DFT results

| crystal | space group | system | method | atomic volume [Å3/atom] | measured |
|---|---|---|---|---|---|
| RbAuSe2 | P2/m | - | r²SCAN+rVV10 | 29.3 | - |
| La6Sb5Te7 | Pmm2 | no spin | r2SCAN | 31.7 | - |
| TaNbBe4 | Immm | - | r2SCAN | 11.5 | - |
| ScMoB3 | I41/amd | - | r2SCAN | 9.9 | - |
| Ag2PdBr6 | C2/m | - | r²SCAN+rVV10 | 26.0 | - |
| LiNiH2 | R-3m | - | r2SCAN | 6.8 | - |
| rubidium tetrachloroaurate | I4/mcm | - | r²SCAN+rVV10 | 30.3 | RbAuCl4 (C2/c): volume 29.33 Å³/atom (diffraction) |
| Al2Cr4S7 | P1 | - | r2SCAN | 18.8 | - |
| rock-salt europium sulfide | - | - | r²SCAN+D3 | 24.8 | volume 26.58 Å³/atom (diffraction) |
| rubidium peroxide | Immm | - | r²SCAN+rVV10 | 21.5 | - |
| KCoVO4·H2O | Pmn2_1 | - | r²SCAN+U | 11.7 | - |
| CaIr2O6 | P-31m | - | PBE | 13.2 | - |
| KBiTiS4 | Pmma | - | r²SCAN+rVV10 | 27.3 | - |
| KMg4Bi3 | Cmcm | - | PBE | 32.7 | - |
| LiCeNi4As4 | Cmmm | - | r2SCAN | 16.1 | - |
| SrGd2Fe2O7 | I4/mmm | - | r²SCAN+U | 12.8 | - |